When CO2 (P4_2/mnm, #136) is calculated with rVV10 (remark: doubtful: two programs disagree under rVV10), the mean atomic volume is 14.0 Å3/atom. When CO2 (Pa-3) is measured, the volume is 14.82 Å³/atom (150 K, diffraction). We ran r2SCAN on Cu3SbS4 (Amm2, #38) (Imm2 order) (remark: doubtful: a label or description may not fit the structure that was computed) and found that its formation enthalpy is -0.26 eV atom⁻¹. Experiment gives Cu3SbS4 (I-42m) a formation enthalpy of -248 kJ/mol (powder, 298 K, EMF). We ran SOGGA11 on Ca2NdRuO6 (Fm-3m, #225) (on the lattice of Ba2NdRuO6) (remark: doubtful) and found that its magnetic moment per atom is 0.01 μB per atom. When Fe6CoPtNi4 (Amm2, #38) is calculated with GAM, the magnetic moment per atom is 1.81 μB per atom.